Computed values

Compound	Space group	Case	Theory	Result	experiment
GaVO4	Pnc2	Si substituting for Ga, 25% Si	rSCAN	net spin moment of the cell 1 μB; largest spin moment on one atom 0.895 μB	-
lacunar spinel V4GeSe8	-	-	HSE06 hybrid DFT	magnetic moment 0.46 μB/atom	-
orthorhombic tellurium (Te)	#19	(010) surface, 8.5 Å thin film	r2SCAN meta-GGA	calculated smallest direct gap 0.951 eV	bulk Te (P3221): band gap 0.33 eV
trigonal ScCuGe	#157	-	DFT-LDA	density of states within about 0.4 eV of the Fermi level 0.236 states/eV per atom	-
monoclinic ZrSnS4	#11	nanosheet, layer number N = 1	TASK	electron affinity 4.97 eV	-
monoclinic molybdenum dioxydichloride (MoO2Cl2)	#9	-	rVV10	calculated band gap 1.88 eV	-
(10-10)-oriented rhombohedral Sc4RuCu2Ga surface	#166	3.9 Å thin film	HSE06 hybrid DFT	calculated band gap 0.00 eV	-
orthorhombic Al3InNPAs2	#25	-	GAM	energy of mixing from In4NPAs2 and Al4NPAs2 in the Pmm2 structure -13.46 meV/atom	-